PET-OMat-S (machine-learned potential) predicts that PtCuAl (space group P3m1) has a volume of 14 Å³/atom.

MACE-MPA-0 (machine-learned potential) predicts that K2Si4O9 (space group P-1) has a volume of 17 Å³/atom. When K2Si4O9 (P63/m) is measured, the volume is 12.00 Å³/atom (diffraction).

r²SCAN+D4 gives CsCaH3 (space group Pm-3m) (+1% biaxial strain in the (111) plane) (remark: without LO-TO splitting) a highest zone-center phonon frequency of 1003 cm-1.

PBE gives a 2D slab of Mo3S5Te (remark: doubtful) an ionization energy of 5.2 eV.

r2SCAN predicts that VSiC2 (space group P3m1) has a formation energy of -0.1 eV/atom.

PBEsol+SOC predicts that AlB2-type YSi2 (+1% biaxial strain in the (0001) plane) has a density of states within about 0.2 eV of the Fermi level of 0.608 states/eV per atom.

vdW-DF-cx gives Sc2InN3 (space group P-3m1) (remark: doubtful: it includes the strain energy of another functional's geometry) an energy relative to the C2/m order with 44% unlike pairs of -5.533 meV/atom.

PBEsol predicts that Ge3C5 (space group P-43m) has a mean electron effective mass of 0.35 m_e.

PBE gives Na2NiO2 (space group Immm) a volume of 13 Å³/atom. Experimentally, Na2NiO2 (Cmc21) has a volume of 11.84 Å³/atom (diffraction).

PBE+D3(BJ) predicts that Ti2S2TeSe (space group P3m1) has a formation energy of -1.2 eV/atom.

PBEsol gives HfZr3Ti2N6 (space group Cm) a shortest distance from Ti to its first shell of neighbours of 2.113 Å and a longest distance from Ti to its first shell of neighbours of 2.246 Å.

rev-vdW-DF2 predicts that GeBr4 (space group P-43m) (+1.5% biaxial strain in the (001) plane) (remark: doubtful) has a mean electron effective mass of 0.51 m_e.